Calculated properties

Compound & Space group & System & Functional & Volume [Å³ per atom] & lab value \\
\hline
Ge1 O8 Ti3 & C2/m & - & DFT (PBEsol) & 10.1 & - \\
C6 Hf2 Nb1 Ta3 & P3m1 & - & OFR2 & 11.5 & - \\
ZnHfBi & P4/nmm & - & HSE06 hybrid DFT & 22.5 & - \\
Br3 Cl1 Cs1 O1 V1 & P1 & - & r2SCAN+rVV10 & 28.9 & - \\
Ga4Sb3As & P3m1 & - & r2SCAN meta-GGA & 27.3 & - \\
Cd1 Li1 P1 Te4 & I-4 & - & DFT-LDA & 30.7 & - \\
Cd1 Rh5 & P4/mmm & [110] axis strained uniaxially by +2.4% & PET-OMAD-S (machine-learned potential) & 14.4 & - \\
C1 Hf1 In1 Ta1 & P-3m1 & - & HSE06 hybrid DFT & 16.5 & - \\
Ca6 In3 Ni2 Pd1 & Cmmm & - & HSE06 hybrid DFT & 24.7 & - \\
CdSe (cadmium selenide) & P4_2/mnm & - & Stillinger-Weber (force field) & 30.1 & CdSe (P63mc): volume 28.05 Å³/atom (diffraction) \\
Mo2 Si1 & I4/mcm & - & SCAN & 14.4 & - \\
Ga3AlP2As2 & P3m1 & +0.8% uniaxial strain along [1-100] & DFT (PBEsol) & 21.5 & - \\
Al1 As5 Ga2 Y2 & R3m & - & LC-ωPBE & 26.0 & - \\
zincblende zinc sulfide & F-43m & [001] axis strained uniaxially by -2% & r2SCAN meta-GGA & 19.4 & unstrained ZnS (F-43m): volume 19.78 Å³/atom (diffraction) \\
Co1 Fe4 Ni1 & P2/m & - & MEAM (force field) & 11.7 & - \\
CaLuNO & Pmma & - & r2SCAN+D4 & 15.9 & - \\